Computed values

Q: What does PBE give for Sr2CuTeO6 (I4/m)?
A: The calculated density is 5.87 g/cm3, the decomposition energy ΔE<sub>d</sub> (compound minus competing phases) is 36 meV atom⁻¹ and the atomization energy per atom is 4.55 eV/atom.

Q: What does r2SCAN give for HgZnSiTe4 (I-4)?
A: The calculated density is 6.07 g/cm3, the decomposition energy ΔE<sub>d</sub> (compound minus competing phases) is 6 meV atom⁻¹ and the atomization energy per atom is 2.50 eV/atom.

Q: What does r2SCAN+rVV10 give for Bi<sub>2</sub>SrS<sub>4</sub> (Pnma, no. 62)?
A: The theoretical smallest valence-to-conduction band separation at the same k-point is 1.84 eV.

Task: estimate the r2SCAN result for ZnKSb<sub>5</sub>O<sub>12</sub> (C2/m, no. 12).
Answer: volume 15.2 A^3/atom

Q: What does r2SCAN give for BiTiZr (I4/mmm, no. 139)?
A: The volume is 22.0 A^3/atom.

Task: estimate the HSE06 result for Tl<sub>4</sub>CsF<sub>5</sub> (I-4, no. 82).
Answer: heat of formation -1.88 eV/atom

Task: estimate the r2SCAN result for NiCo<sub>3</sub>Mn<sub>2</sub>Si<sub>2</sub> (P4/nmm, no. 129).
Answer: calculated density 7.54 g/cm3, decomposition energy ΔE<sub>d</sub> (compound minus competing phases) 5 meV atom⁻¹, atomization energy per atom 4.82 eV/atom and DOS at E<sub>F</sub> 0.28 per eV per atom

Q: What does r2SCAN+rVV10 give for MnSnO<sub>4</sub>H (Cc, no. 9)?
A: The heat of formation is -1.80 eV/atom.

Task: estimate the PBE result for Li<sub>7</sub>Si<sub>2</sub> (C2/m, no. 12).
Answer: heat of formation -0.19 eV/atom

Q: What does PBEsol+U+V (U and V by linear response) give for Mn<sub>2</sub>BeCs<sub>2</sub>Te<sub>4</sub> (P4<sub>2</sub>/nnm, no. 134) (element: Mn)?
A: The maximum local magnetic moment (PBEsol+U+V) is 4.46 μ_B.

Task: estimate the r2SCAN result for Sc5NiSi2 (Cmcm).
Answer: calculated density 3.64 g/cm3, decomposition energy ΔE<sub>d</sub> (compound minus competing phases) 37 meV atom⁻¹, atomization energy per atom 4.89 eV/atom and DOS at E<sub>F</sub> 0.49 per eV per atom

Task: estimate the r2SCAN result for Li<sub>2</sub>GeTeO<sub>6</sub> (P-31c, no. 163).
Answer: heat of formation -1.74 eV/atom

Task: estimate the HSE06 result for Re4As6S3 (R3m).
Answer: theoretical smallest valence-to-conduction band separation at the same k-point 0.47 eV

Q: What does r2SCAN+rVV10 give for Bi<sub>3</sub>Pd<sub>3</sub>Y<sub>2</sub>Lu (I-4m2, no. 119)?
A: The total magnetic moment per atom is 0.00 μB/atom.

Task: estimate the HSE06 result for beta-LiAsSe<sub>2</sub>.
Answer: theoretical E<sub>gap</sub> 0.90 eV
In experiments on LiAsSe2 (Cc), the band gap is 1.06 eV (powder).

Task: estimate the r2SCAN result for AuNi<sub>4</sub>Y (F-43m, no. 216).
Answer: heat of formation -0.34 eV/atom